How well do first-principles methods describe C6H4BClF3NO2 (C2/c)?

Volume. Calculations give 12.09 Å³/atom with HSE06+D3, 11.64 Å³/atom with r²SCAN+D3(BJ), 11.29 Å³/atom with r²SCAN+rVV10, 11.54 Å³/atom with rVV10, 11.42 Å³/atom with SevenNet-0+D3(BJ) (machine-learned potential) and 11.8 Å³/atom with r²SCAN+D3(BJ)-ATM. Measurements give 12.17 Å³/atom (120 K, diffraction).